Simulation summary

With PET-OMat-S (machine-learned potential), we obtain for ferroelectric lithium metaniobate (space group No. 161) (+3% biaxial strain in the (11-20) plane) an E(ε) − E(0) of 12.00 meV/atom and a half-trace of the in-plane stress tensor (compression negative) of 5.578 GPa. Calculations on Pb2SnTiO6 (space group I4mm) with PW91 (remark: doubtful: it includes the strain energy of another functional's geometry) yield a ΔH_f of -1.8 eV/atom. With DFT-PBE, we obtain for ZnMg3O4 (space group No. 166) (-2% biaxial strain in the (0001) plane) a theoretical E_gap of 3.2 eV. Calculations on GeSiO4 (space group No. 150) (-1.6% biaxial strain in the (0001) plane) with HSE06@PBE yield a theoretical E_gap of 5.9 eV. Calculations on GeSnO4 (space group No. 31) with DFT-PBEsol yield a theoretical density of 6.548 g/cm3, an average distance from each atom to its closest neighbor of 1.941 Å, an a-axis lattice constant of 3.066 Å, a b lattice parameter of 9.230 Å, a unit-cell edge length c of 4.576 Å and a mean bond length between the Sn site and its 6 nearest neighbours of 2.049 Å. Calculations on Fe4RbCsAs4 (space group No. 65) (-2.4% biaxial strain in the (100) plane) with DFT-PBE yield an a-axis lattice constant of 5.381 Å, a b lattice parameter of 14.90 Å, a unit-cell edge length c of 5.182 Å, a theoretical density of 5.926 g/cm3, an average distance from each atom to its closest neighbor of 2.564 Å and a smallest first-neighbour distance of cesium of 3.482 Å. With PET-OMat-S (machine-learned potential), we obtain for MoReO6 (space group No. 123) a wavenumber of the lowest-lying optical phonon at the Brillouin zone centre (negative if imaginary) of -78.94 cm^-1. As measured, unstrained Al3Lu (Pm-3m) has a band gap of 0 eV (a metal, no gap). Calculations on L12 Al3Lu (on the lattice of LuGa3) with rev-vdW-DF2 yield a theoretical E_gap of 0.0 eV. Calculations on a sheet of SnSe2 (+2.4% uniaxial strain in its plane, at right angles to a shortest lattice vector, other dimensions held) with DFT-PBE yield a theoretical E_gap of 0.7 eV. When unstrained Se (trigonal, P3121) is measured, the static permittivity is 8.5. With PBE+D3(BJ), we obtain for Se (elemental selenium) (space group No. 152) (+3% biaxial strain in the (0001) plane) (remark: doubtful) a static dielectric constant ε_0 of 20. With MACE-MPA-0 (machine-learned potential), we obtain for Ni2PdPtGe4 (space group No. 6) an arithmetic mean of the Voigt and Reuss shear moduli of 45.55 GPa, a VRH Young's modulus of 121.8 GPa, a Voigt-Reuss-Hill Poisson ratio ν_VRH of 0.336, a polycrystalline P-wave velocity of 4.380 km/s, a shear sound speed (polycrystalline) of 2.175 km/s and a Debye temperature derived from elastic moduli of 292.8 K. With optB88-vdW, we obtain for VY2P2O2 (space group No. 187) (at 2.5 GPa) (remark: doubtful) an electronic density of states near the Fermi level (within about 0.2 eV) of 0.318 states/eV per atom. When unstrained SiO2 (P42/mnm) is measured, the optical gap is 8.75 eV (single crystal, 290 K, optical absorption threshold). With DFT-PBE, we obtain for α-quartz silicon(IV) oxide (space group No. 154) (-3% biaxial strain in the (0001) plane, other dimensions held) a theoretical E_g^dir of 6.093 eV. With DFT (LDA), we obtain for Ni6Pt5Mn (space group No. 123) (remark: doubtful: it includes the strain energy of another functional's geometry) a ΔH_f of 0.0 eV/atom. Calculations on Ag2Pb2CTe (space group No. 187) with DFT (LDA) yield a theoretical E_gap of 0.0 eV. Calculations on BaPd2SbBi (space group No. 25) (+2.4% biaxial strain in the (001) plane) with WC yield an electronic density of states near the Fermi level (within about 0.2 eV) of 0.561 states/eV per atom.